{"formula": "Sc2Hf3N4", "sg": "P-3m1", "xc": "PET-OMAD-S (machine-learned potential)", "elastic tensor component C44 [GPa]": 110.4, "VRH Poisson's ratio": 0.239, "speed of sound (longitudinal, polycrystalline) [km s⁻¹]": 5.975, "transverse acoustic velocity vT in polycrystalline form [km s⁻¹]": 3.501, "Debye temperature (elastic) [K]": 497.9}
{"formula": "Pb2CdSn2S5", "sg": "R-3m", "xc": "GGA-PBEsol", "remark": "without LO-TO splitting", "maximum zone-center phonon frequency (no LO-TO splitting) [cm-1]": 239}
{"formula": "MgCd7Ga", "sg": "Fmm2", "xc": "GGA-PBEsol", "crystal density [g/cm³]": 7.918, "mean nearest-neighbour distance [Å]": 3.043, "a-axis lattice constant [Å]": 4.347, "b-axis lattice constant [Å]": 13.04, "cell length c [Å]": 13.03, "mean interatomic distance between cadmium and its 12 nearest neighbouring atoms [Å]": 3.076}
{"formula": "η-carbide-type Ti4Ni2O", "case": "Mn_Ti (16-fold site), 1 of 16 replaced", "xc": "HSE12s", "electronic DOS in a window of about ±0.4 eV centered on the Fermi energy [states/eV per atom]": 0.283, "spin polarisation near the Fermi level [%]": 6.89, "total magnetic moment per cell [Bohr magnetons]": 17.36, "max. atomic spin moment ms [Bohr magnetons]": 4.268}
{"formula": "CaMg2Cu2", "case": "(010)-oriented film, approximately 9 Å thick, indexed in the ordered unit cell, with In on the outermost Mg sites", "xc": "GGA-PBEsol", "mean nearest-neighbour distance [Å]": 2.680, "z_max − z_min of the atomic positions [Å]": 6.707, "distance from a substituted site to the nearest host atom in the film [Å]": 2.696}
{"formula": "(0 0 1)-oriented Hf2CoNi6 surface", "sg": "C2/m", "case": "11.9 Å thick", "xc": "optPBE-vdW", "net spin moment [Bohr magnetons per atom]": 0.15}
{"formula": "SrAg2In5", "case": "(010) film, about 12 Å thick (on the ordered crystal's own axes)", "xc": "HSE", "calculated electronic band gap [eV]": 0.00}
{"formula": "Be2Zn3SSe4", "sg": "I-4m2", "xc": "GGA-PBEsol", "remark": "without LO-TO splitting", "maximum zone-center phonon frequency (no LO-TO splitting) [cm-1]": 541}
{"formula": "HfZr4CN4", "sg": "I4mm", "case": "As_N (site 2 of 4), 1 of 20 replaced", "xc": "HSE", "substitutional energy [eV]": 4.53}
{"formula": "Ruddlesden-Popper Ba2ZrO4", "sg": "I4/mmm", "xc": "N12-SX", "calculated maximum gap around the Fermi energy [eV]": 4.787, "calculated energy separation between the highest filled and lowest empty states [eV]": 4.787}
{"formula": "Ag4Cu3", "sg": "C2/m", "case": "(110) surface, 10.9 Å film", "xc": "HSEsol", "calculated electronic band gap [eV]": 0.00}
{"formula": "Rb2TlInI4", "sg": "P2/m", "case": "Te_I (next to 2 In, 3 Rb and 1 Tl), 1 of 16 replaced", "xc": "r²SCAN", "total magnetic moment per cell [Bohr magnetons]": 1, "max. atomic spin moment ms [Bohr magnetons]": 0.256}
{"formula": "HgZn2S3", "sg": "Pmm2", "xc": "WC", "remark": "doubtful: it includes the strain energy of another functional's geometry", "ΔEf [eV atom⁻¹]": -0.58}
{"formula": "dilithium peroxide (LiO)", "sg": "Pnma", "xc": "HISS", "calculated min. direct gap [eV]": 6.828, "experiment": "LiO (P63/mmc): optical gap = 3.0 eV (powder, 295 K, UV/Vis diffuse reflectance)"}
{"formula": "germanium disulphide (GeS2)", "sg": "P4_2/nmc", "xc": "GW (G0W0 from r2SCAN)", "calculated maximum gap around the Fermi energy [eV]": 2.697, "calculated energy separation between the highest filled and lowest empty states [eV]": 2.697, "experiment": "GeS2 (amorphous): optical gap = 3.07 eV (298 K, Tauc gap)"}
{"formula": "Si3C2Ge", "sg": "Cm", "xc": "HSE", "calculated electronic band gap [eV]": 0.00}
{"formula": "(10-10)-oriented Be3ZnCd2Se3Te3 surface", "sg": "P31m", "case": "18.3 Å thick", "xc": "PBEsol+D3(BJ)", "conduction band minimum below the vacuum level [eV]": 3.79}
{"formula": "BaFeTeO6", "sg": "P312", "xc": "HLE16", "net spin moment [Bohr magnetons per atom]": 0.44}
{"formula": "(1 0 0)-oriented Cs2TlSb surface", "sg": "Imm2", "case": "11.5 Å thick", "xc": "r²SCAN", "mean nearest-neighbour distance [Å]": 3.388, "film thickness measured between the outermost atomic centers [Å]": 13.44, "shortest interatomic distance [Å]": 2.786}
{"formula": "(0 1 0)-oriented Ca3Mg2In3 surface", "sg": "Immm", "case": "9.8 Å thick", "xc": "HSE12s", "E_vac − EF [eV]": 3.21}
{"formula": "ZnCrAlS4", "sg": "Imma", "case": "Pb_Al, 1 of 4 replaced", "xc": "PBEsol+DMFT", "long-time d-shell moment in the paramagnet (maximum over sites) [Bohr magnetons]": 3.078, "maximum equal-time d-shell moment [Bohr magnetons]": 3.290}
{"formula": "Ta4WRu3", "sg": "I4/mmm", "case": "Nb_Ta, 1 of 16 replaced", "xc": "r2SCAN+D3(BJ)-ATM", "substitutional energy [eV]": 0.23}
{"formula": "Ti3Fe8Al", "sg": "R3m", "case": "Vac_Fe[0] (site 2 of 4), 36-atom supercell, elemental reference states", "xc": "GGA-PBEsol", "remark": "doubtful", "energy of formation [eV]": 2.17}
{"formula": "CeCr4Mn3O12", "sg": "Im-3", "case": "Vac_Cr[0], 40-atom supercell, elemental reference states", "xc": "MS0", "remark": "not the ground state; doubtful: it includes the strain energy of another functional's geometry", "energy of formation [eV]": 5.12}
{"formula": "Cr4AgZnTe4Se4", "sg": "Imm2", "xc": "r²SCAN", "crystal density [g/cm³]": 5.993, "mean nearest-neighbour distance [Å]": 2.563, "a-axis lattice constant [Å]": 7.719, "b-axis lattice constant [Å]": 7.793, "cell length c [Å]": 11.12, "mean interatomic distance between tellurium and its 4 nearest neighbouring atoms [Å]": 2.713}
{"formula": "ZnCdSn2O6", "sg": "R32", "xc": "r²SCAN", "remark": "doubtful: the cell and its end members may not have kept one structure", "energy of mixing ΔE_mix (reference states: CdSnO3 and ZnSnO3, both in space group R-3c) [meV per atom]": 23.48}
{"formula": "Ta2Nb2Mn", "sg": "I4/mmm", "xc": "mBEEF", "electronic DOS in a window of about ±0.4 eV centered on the Fermi energy [states/eV per atom]": 0.831}
{"formula": "AlB2-type BaGa2", "xc": "PET-OMAD-S (machine-learned potential)", "ΔEf [eV atom⁻¹]": -0.46}
{"formula": "TaRe3S4Te4", "sg": "R3m", "case": "In_Ta, 1 of 4 replaced", "xc": "PET-OMAD-S (machine-learned potential)", "substitutional energy [eV]": 2.68}
{"formula": "Co4Pd", "sg": "P-3m1", "xc": "GGA-PBEsol", "minimum optical phonon frequency ω_min at the Γ point (imaginary modes negative) [cm-1]": 46.90}
{"formula": "Cd2SnSiAs4", "sg": "I-4", "xc": "GGA-PBEsol", "remark": "doubtful: the gap is so narrow that the bands may be crossed or inverted", "calculated min. direct gap [eV]": 0.109}
{"formula": "WMoRh2", "sg": "I4/mmm", "case": "neutral Rh vacancy, 32-atom cell", "xc": "r2SCAN+rVV10", "electronic DOS in a window of about ±0.4 eV centered on the Fermi energy [states/eV per atom]": 0.641}